DFT results

TiNi5 [C2/m] was studied in HSE06, where its volume per atom equals 11 Å³/atom.
Within r²SCAN, orthorhombic intermetallic Cr2Pt2AgAu3 [Fmmm] is found to have a volume per atom of 16 Å³/atom.
Within PBEsol, MnCo2Ge [Fm-3m] (+3% biaxial strain in the (001) plane) is found to have a volume per atom of 12 Å³/atom.
Pt2NiAl3 [I-42d] was studied in PBEsol, where its volume per atom equals 16 Å³/atom.
Within r²SCAN, rhombohedral intermetallic Mg4RhCu2Ag [R-3m] is found to have a volume per atom of 16 Å³/atom.
Within LAK, tetragonal CaSc2CSn [P4/mmm] is found to have a volume per atom of 21 Å³/atom.
Ga2AlP3 [Cm] (Cm order with 44% unlike pairs) was studied in PBEsol, where its volume per atom equals 20 Å³/atom.
Y4CoRhPd [P2/m] was studied in SevenNet-l3i5 (machine-learned potential), where its volume per atom equals 23 Å³/atom.
NaTiS2 [P-3m1] (at 15 GPa) was studied in PET-MAD-S 1.6 (machine-learned potential), where its volume per atom equals 15 Å³/atom. As measured, NaTiS2 (R-3m) at ambient pressure has a volume of 17.87 Å³/atom (diffraction).
NiAs-type niobium monosulfide [P6_3/mmc] (uniaxial [11-20] strain of -2.25%) was studied in HSE06, where its volume per atom equals 15 Å³/atom. Experiment gives unstrained NbS (P63/mmc) a volume of 15.42 Å³/atom (diffraction).
orthorhombic intermetallic TiNbRh6In4 [Cmmm] was studied in SevenNet-l3i5 (machine-learned potential), where its volume per atom equals 17 Å³/atom.
Within PBEsol, tetragonal intermetallic TiCoNi2 [P4/mmm] is found to have a volume per atom of 11 Å³/atom.
orthorhombic intermetallic NiPtCuAl3 [Pmm2] (at a pressure of 5 GPa) was studied in PBEsol, where its volume per atom equals 15 Å³/atom.
Within r²SCAN, orthorhombic intermetallic SrIrNi [Imma] is found to have a volume per atom of 18 Å³/atom.
Yb4P2O [I4/mmm] was studied in HSE06, where its volume per atom equals 21 Å³/atom.
C6H2Br2N2O [P212121] (at 3 GPa) was studied in PET-OMat-S+D3(BJ) (machine-learned potential), where its volume per atom equals 12 Å³/atom. In the lab, C6H2Br2N2O (P212121) at ambient pressure shows a volume of 13.87 Å³/atom (200 K, diffraction).